According to DFT (LDA), a substitutional Ta impurity (TaAg) (site 2 of 2) in 4H-Ag (P63/mmc) (1 of 36 replaced) has a density of states N(E) averaged over approximately EF ± 0.4 eV of 0.364 states/eV per atom.
According to PET-MAD-S 1.6 (machine-learned potential), a neutral Si vacancy (VSi) (site 4 of 5) in Sn3Ge4Si5 (Pm) (supercell size: 24 atoms, reference: pure elements) has a formation energy of 1.92 eV.
According to DFT-PBEsol, GeCu2O4 (Fddd) (remark: not the ground state; doubtful: the moment doesn't fit the electron count, so bands are partly filled on this k-mesh) has a density of states N(E) averaged over approximately EF ± 0.4 eV of 0.323 states/eV per atom, a spin polarization near EF of -2.58 % and a maximum site-projected spin moment of 0.481 μB. When GeCu2O4 (I41/amd) is measured, the ordered moment is 0.89 μB (for Cu, 2 K, neutron powder diffraction).
According to r2SCAN+SOC, a Ga-on-Hg substitution (GaHg) in ordered Mg0.25Hg0.75Te (P-43m) (1 of 12 replaced) (remark: doubtful) has a ΔE_sub of 0.07 eV.